First-principles data

[DFT-PBE] Cl3Y2 (C2/m): theoretical band gap Eg = 0.74 eV; vs observed: optical gap = 1.14 eV (at room temperature, from optical reflectance, on a pressed powder)
[HSE06@PBE] beta-Ga2O3 (C2/m), +3% biaxial strain in the (001) plane, other dimensions held: theoretical band gap Eg = 3.07 eV; vs observed: unstrained Ga2O3 (beta, monoclinic, C2/m): band gap = 4.6 eV (powder, 300 K, diffuse reflectance)
[PBE0] BiBr6CuK2 (Fm-3m): theoretical band gap Eg = 2.47 eV
[DFT (LDA)] ordered Hf0.6Zr0.4Se2 (P-3m1) (remark: doubtful: the gap is so narrow that the bands may be crossed or inverted): theoretical band gap Eg = 0.04 eV
[PBE0] Hg3S2Se (P3m1), at 6 GPa: theoretical band gap Eg = 0.52 eV
[HSE06@PBE] CdMg2Te4Zn (Pm): theoretical band gap Eg = 2.10 eV
[DFT-HSE06] Nb2S8TiV (Cm), +1% biaxial strain in the (001) plane: theoretical band gap Eg = 0.00 eV
[HSE06@PBE] β-NOTa (P2_1/c): theoretical band gap Eg = 3.30 eV; vs observed: optical gap = 2.4 eV (at an unstated temperature, by diffuse reflectance)
[TPSS] cotunnite-type H2Sr, -3.6% biaxial strain in the (001) plane: theoretical band gap Eg = 3.37 eV
[GW (G0W0 from PBE)] marcasite-type P2Ru, +3% uniaxial strain along [100], other dimensions held: theoretical band gap Eg = 0.79 eV; vs observed: unstrained P2Ru (Pnnm): optical gap = 0.8 eV (298 K)
[DFT-HSE06] HfO8TiZr2 (Cmmm), -2% biaxial strain in the (001) plane: theoretical band gap Eg = 4.19 eV
[LAK] AlBC2Na2 (P-6m2), at 4 GPa (remark: doubtful: the gap is so narrow that the bands may be crossed or inverted): theoretical band gap Eg = 0.14 eV
[DFT-PBEsol] ordered Ga0.75Al0.25As (Cm): theoretical band gap Eg = 0.68 eV; vs observed: Ga0.75Al0.25As (alloy, F-43m): band gap = 1.81 eV (film, 300 K, direct, reflectivity)
[optB88-vdW] Ga3B3N4As2 (P-6m2), on the lattice of Ga3B3N4P2: theoretical band gap Eg = 0.00 eV
[HSE06@PBE] Cd3SSeTe (Imm2), +1% biaxial strain in the (001) plane: theoretical band gap Eg = 1.17 eV
[GW (G0W0 from PBEsol)] BIn2N3 (P3m1): theoretical band gap Eg = 0.89 eV
[PBE0] Cu6MoS8Sn (Pm): theoretical band gap Eg = 1.33 eV
[HSE06@PBE] AlGa2InO6 (Cm): theoretical band gap Eg = 3.96 eV
[PBE0] ordered WS0.5Te1.5 (P3m1): theoretical band gap Eg = 1.47 eV
[HSE06@PBE] ordered Ge0.5Si0.5C (P3m1), P3m1 order with 38% unlike pairs: theoretical band gap Eg = 3.00 eV
[AM05] ordered Hf0.5Ti0.5B (P2_1/m), -0.5% biaxial strain in the (001) plane: theoretical band gap Eg = 0.00 eV
[GW (G0W0 from PBE)] O6Si2Sn (C2): theoretical band gap Eg = 5.95 eV
[PBE+D3(BJ)] AlSb, +1.2% biaxial strain in the (111) plane: theoretical band gap Eg = 1.10 eV; vs observed: unstrained AlSb (F-43m): band gap = 1.58 eV (indirect)
[PBE0@PBE] O5SiZn3 (P4/nmm), +1% biaxial strain in the (001) plane, other dimensions held: theoretical band gap Eg = 4.07 eV